DFT results

crystal & space group & theory & result & expt. \\
\hline
hexagonal Mo$_5$Ge$_3$C & P6$_3$/mcm, #193 & GGA-PBEsol & PBEsol orientation-averaged coefficient of linear thermal expansion α at 300 K in the full quasiharmonic approximation 7.2 ×10⁻⁶ K⁻¹; fraction of the positive thermal expansion canceled by negative-Grüneisen modes at 300 K (PBEsol) 0.0 % & - \\
cubic LiHo$_2$In & Fm-3m, #225 & PBEsol, fully quasi-harmonic & PBEsol orientation-averaged coefficient of linear thermal expansion α at 300 K in the full quasiharmonic approximation 11.9 ×10⁻⁶ K⁻¹ & - \\
H-phase Ti$_2$AlC & - & GGA-PBEsol & PBEsol orientation-averaged coefficient of linear thermal expansion α at 300 K in the full quasiharmonic approximation 7.0 ×10⁻⁶ K⁻¹; fraction of the positive thermal expansion canceled by negative-Grüneisen modes at 300 K (PBEsol) 0.0 % & linear thermal expansion coefficient = 8.2 10⁻⁶/K (ceramic) \\
rhombohedral Zr$_2$SnB$_2$ & R-3m, #166 & GGA-PBEsol & PBEsol orientation-averaged coefficient of linear thermal expansion α at 300 K in the full quasiharmonic approximation 7.4 ×10⁻⁶ K⁻¹; fraction of the positive thermal expansion canceled by negative-Grüneisen modes at 300 K (PBEsol) 0.0 % & - \\
Li2BiSe2Br & R3m & GGA-PBEsol & PBEsol orientation-averaged coefficient of linear thermal expansion α at 300 K in the full quasiharmonic approximation 19.3 ×10⁻⁶ K⁻¹; fraction of the positive thermal expansion canceled by negative-Grüneisen modes at 300 K (PBEsol) 9 %; (∂T/∂P)_S at 300 K from PBEsol 10.5 K/GPa & - \\
orthorhombic Y$_2$AlSi$_2$ & Immm, #71 & GGA-PBEsol & PBEsol orientation-averaged coefficient of linear thermal expansion α at 300 K in the full quasiharmonic approximation 11.0 ×10⁻⁶ K⁻¹; fraction of the positive thermal expansion canceled by negative-Grüneisen modes at 300 K (PBEsol) 0.0 % & - \\
tetragonal beryllia (BeO) & P4$_2$/mnm, #136 & PBEsol, fully quasi-harmonic & PBEsol orientation-averaged coefficient of linear thermal expansion α at 300 K in the full quasiharmonic approximation 4.7 ×10⁻⁶ K⁻¹ & BeO (wurtzite, P63mc): linear thermal expansion coefficient = 9 10⁻⁶/K (ceramic) \\
tetragonal Ta$_2$MoB$_2$ & P4/mbm, #127 & PBEsol, fully quasi-harmonic & PBEsol orientation-averaged coefficient of linear thermal expansion α at 300 K in the full quasiharmonic approximation 4.9 ×10⁻⁶ K⁻¹ & - \\
rhombohedral Hf$_2$BN & R-3m, #166 & PBEsol, fully quasi-harmonic & PBEsol orientation-averaged coefficient of linear thermal expansion α at 300 K in the full quasiharmonic approximation 5.8 ×10⁻⁶ K⁻¹ & - \\
L12 TbTl$_3$ & - & GGA-PBEsol & PBEsol orientation-averaged coefficient of linear thermal expansion α at 300 K in the full quasiharmonic approximation 23.4 ×10⁻⁶ K⁻¹; fraction of the positive thermal expansion canceled by negative-Grüneisen modes at 300 K (PBEsol) 0.0 %; (∂T/∂P)_S at 300 K from PBEsol 10.9 K/GPa & - \\
rhombohedral Dy$_2$NiAs$_2$ & R-3m, #166 & GGA-PBEsol & PBEsol orientation-averaged coefficient of linear thermal expansion α at 300 K in the full quasiharmonic approximation 10.1 ×10⁻⁶ K⁻¹; fraction of the positive thermal expansion canceled by negative-Grüneisen modes at 300 K (PBEsol) 6 %; absolute value of the mean linear thermal expansion coefficient at 300 K (PBEsol) 9.6 ×10⁻⁶ K⁻¹ & - \\
orthorhombic ScB$_2$C$_2$ & Pbam, #55 & GGA-PBEsol & PBEsol orientation-averaged coefficient of linear thermal expansion α at 300 K in the full quasiharmonic approximation 5.5 ×10⁻⁶ K⁻¹; fraction of the positive thermal expansion canceled by negative-Grüneisen modes at 300 K (PBEsol) 0.0 % & - \\
Ni2H3 & P-3m1 & GGA-PBEsol & PBEsol orientation-averaged coefficient of linear thermal expansion α at 300 K in the full quasiharmonic approximation 27.4 ×10⁻⁶ K⁻¹; fraction of the positive thermal expansion canceled by negative-Grüneisen modes at 300 K (PBEsol) 0.0 % & - \\
CrB-type tantalum monoboride & - & PBEsol, fully quasi-harmonic & PBEsol orientation-averaged coefficient of linear thermal expansion α at 300 K in the full quasiharmonic approximation 4.9 ×10⁻⁶ K⁻¹ & - \\
rhombohedral Ga$_3$Si$_5$P$_2$ & R3m, #160 & GGA-PBEsol & PBEsol orientation-averaged coefficient of linear thermal expansion α at 300 K in the full quasiharmonic approximation 2.2 ×10⁻⁶ K⁻¹; fraction of the positive thermal expansion canceled by negative-Grüneisen modes at 300 K (PBEsol) 59 % & - \\
Hf2Ti4CN & Immm & PBEsol, fully quasi-harmonic & PBEsol orientation-averaged coefficient of linear thermal expansion α at 300 K in the full quasiharmonic approximation 6.1 ×10⁻⁶ K⁻¹ & - \\
Zr5NiBi3 & P63/mcm & GGA-PBEsol & PBEsol orientation-averaged coefficient of linear thermal expansion α at 300 K in the full quasiharmonic approximation 11.5 ×10⁻⁶ K⁻¹; fraction of the positive thermal expansion canceled by negative-Grüneisen modes at 300 K (PBEsol) 0.0 %; mean linear CTE mismatch vs 8 × 10⁻⁶/K (300–1000 K, PBEsol) 3.3 ×10⁻⁶ K⁻¹ & - \\
niobium iron antimonide half-Heusler & - & PBEsol, fully quasi-harmonic & PBEsol orientation-averaged coefficient of linear thermal expansion α at 300 K in the full quasiharmonic approximation 6.9 ×10⁻⁶ K⁻¹ & linear thermal expansion coefficient = 8 10⁻⁶/K (powder, 300 to 1073 K, high-temperature XRD in He) \\
DyInPb2 & P4/mmm & GGA-PBEsol & PBEsol orientation-averaged coefficient of linear thermal expansion α at 300 K in the full quasiharmonic approximation 20.8 ×10⁻⁶ K⁻¹; fraction of the positive thermal expansion canceled by negative-Grüneisen modes at 300 K (PBEsol) 0.0 %; mismatch between the PBEsol mean linear thermal expansion coefficient at 300 K and 21 × 10⁻⁶ K⁻¹ 2.6 ×10⁻⁶ K⁻¹ & - \\
orthorhombic TbAl$_4$ & Imma, #74 & GGA-PBEsol & PBEsol orientation-averaged coefficient of linear thermal expansion α at 300 K in the full quasiharmonic approximation 14.7 ×10⁻⁶ K⁻¹ & - \\
trigonal Li$_2$CuZn$_3$ & P-3m1, #164 & GGA-PBEsol & PBEsol orientation-averaged coefficient of linear thermal expansion α at 300 K in the full quasiharmonic approximation 32.2 ×10⁻⁶ K⁻¹; fraction of the positive thermal expansion canceled by negative-Grüneisen modes at 300 K (PBEsol) 0.0 % & - \\
PrMgPdZn3 & Amm2 & GGA-PBEsol & PBEsol orientation-averaged coefficient of linear thermal expansion α at 300 K in the full quasiharmonic approximation 18.3 ×10⁻⁶ K⁻¹; fraction of the positive thermal expansion canceled by negative-Grüneisen modes at 300 K (PBEsol) 0.0 %; mismatch between the PBEsol mean linear thermal expansion coefficient at 300 K and 21 × 10⁻⁶ K⁻¹ 4.4 ×10⁻⁶ K⁻¹ & - \\
orthorhombic Y$_3$In$_5$ & Cmcm, #63 & GGA-PBEsol & PBEsol orientation-averaged coefficient of linear thermal expansion α at 300 K in the full quasiharmonic approximation 15.6 ×10⁻⁶ K⁻¹; fraction of the positive thermal expansion canceled by negative-Grüneisen modes at 300 K (PBEsol) 0.0 %; mismatch between the PBEsol mean linear thermal expansion coefficient at 300 K and 21 × 10⁻⁶ K⁻¹ 6.6 ×10⁻⁶ K⁻¹ & - \\
FeB-type zirconium monosilicide & - & PBEsol, fully quasi-harmonic & PBEsol orientation-averaged coefficient of linear thermal expansion α at 300 K in the full quasiharmonic approximation 7.4 ×10⁻⁶ K⁻¹ & ZrSi (phase not stated): linear thermal expansion coefficient = 8.3 10⁻⁶/K \\
NaZr2NbN4 & Cmmm & GGA-PBEsol & PBEsol orientation-averaged coefficient of linear thermal expansion α at 300 K in the full quasiharmonic approximation 8.7 ×10⁻⁶ K⁻¹; fraction of the positive thermal expansion canceled by negative-Grüneisen modes at 300 K (PBEsol) 0.0 % & - \\
cubic NaTmTl$_2$ & Fm-3m, #225 & PBEsol, fully quasi-harmonic & PBEsol orientation-averaged coefficient of linear thermal expansion α at 300 K in the full quasiharmonic approximation 21.8 ×10⁻⁶ K⁻¹ & - \\
hexagonal LiCuAl & P-62m, #189 & PBEsol, fully quasi-harmonic & PBEsol orientation-averaged coefficient of linear thermal expansion α at 300 K in the full quasiharmonic approximation 21.8 ×10⁻⁶ K⁻¹ & - \\
orthorhombic CaIrIn$_4$ & Pmma, #51 & GGA-PBEsol & PBEsol orientation-averaged coefficient of linear thermal expansion α at 300 K in the full quasiharmonic approximation 15.1 ×10⁻⁶ K⁻¹; fraction of the positive thermal expansion canceled by negative-Grüneisen modes at 300 K (PBEsol) 0.0 % & - \\
filled skutterudite UPt$_4$Ge$_{12}$ & - & GGA-PBEsol & PBEsol orientation-averaged coefficient of linear thermal expansion α at 300 K in the full quasiharmonic approximation 11.2 ×10⁻⁶ K⁻¹; fraction of the positive thermal expansion canceled by negative-Grüneisen modes at 300 K (PBEsol) 4 % & - \\
zinc-blende beryllium selenide & - & GGA-PBEsol & PBEsol orientation-averaged coefficient of linear thermal expansion α at 300 K in the full quasiharmonic approximation 7.4 ×10⁻⁶ K⁻¹; fraction of the positive thermal expansion canceled by negative-Grüneisen modes at 300 K (PBEsol) 1 % & - \\
cubic NaHoIn$_6$ & Fm-3m, #225 & GGA-PBEsol & PBEsol orientation-averaged coefficient of linear thermal expansion α at 300 K in the full quasiharmonic approximation 26.2 ×10⁻⁶ K⁻¹; fraction of the positive expansion contribution compensated by NTE modes (mode Grüneisen parameter γ$_i$ < 0) at 300 K, calculated with PBEsol 0.0 %; (∂T/∂P)_S at 300 K from PBEsol 11.6 K/GPa & - \\
orthorhombic YZn$_2$ & Imma, #74 & GGA-PBEsol & PBEsol orientation-averaged coefficient of linear thermal expansion α at 300 K in the full quasiharmonic approximation 16.6 ×10⁻⁶ K⁻¹; fraction of the positive thermal expansion canceled by negative-Grüneisen modes at 300 K (PBEsol) 0.0 % & - \\